formula & symmetry & theory & v_L [km s⁻¹] & v_T [km s⁻¹] & T_D [K] & lab value \\
\hline
hexagonal YAuGe & No. 186 & SCAN & 4.22 & 2.28 & 274 & Debye temperature = 289 K (calorimetric, T^3 term of the low-temperature specific heat) \\
magnesium aluminate spinel & No. 227 & MS2 & 9.74 & 5.41 & 837 & longitudinal speed of sound = 9.93 km/s (spinel), transverse speed of sound = 5.66 km/s (spinel), Debye temperature = 861.4 K (spinel, single crystal, 298 K, from elastic constants, Hill average from single-crystal elastic constants) \\
tetragonal calcium tungstate & No. 88 & rev-vdW-DF2 & 4.59 & 2.42 & 339 & longitudinal speed of sound = 4.553 km/s (tetragonal, 295 K, Hill average of single-crystal elastic constants), transverse speed of sound = 2.466 km/s (tetragonal, 293 K, Hill average of single-crystal elastic constants), Debye temperature = 349.1 K (tetragonal, 293 K, from elastic constants, Hill average of single-crystal elastic constants) \\
tetragonal thulium nickel borocarbide & No. 139 & PBE+D3 & 6.00 & 3.05 & 460 & TmNi2B2C (phase not stated): Debye temperature = 320 K (1.5 to 400 K, calorimetric, specific heat) \\
hexagonal PrNi5 & No. 191 & optB86b-vdW & 5.26 & 2.77 & 382 & Debye temperature = 230 K (hexagonal) \\
CsCl-type thallium bromide & - & GGA-PBE & 2.05 & 1.03 & 105 & longitudinal speed of sound = 2.139 km/s (CsCl type, single crystal, 300 K, Hill average of single-crystal constants, ultrasonic pulse), transverse speed of sound = 1.096 km/s (CsCl type, single crystal, 298 K, Hill average of single-crystal constants, ultrasonic pulse), Debye temperature = 116 K (cubic, single crystal) \\
rhombohedral bismuth & No. 166 & r2SCAN+D4 & 2.35 & 1.28 & 122 & longitudinal speed of sound = 2200 m/s (polycrystal), transverse speed of sound = 1.1 km/s (polycrystal, 293 K), Debye temperature = 119 K (0 K) \\
orthorhombic LuCoC2 & No. 38 & r2SCAN meta-GGA & 5.92 & 3.37 & 492 & Debye temperature = 444 K (orthorhombic CeNiC2-type, calorimetric, low temperature specific heat) \\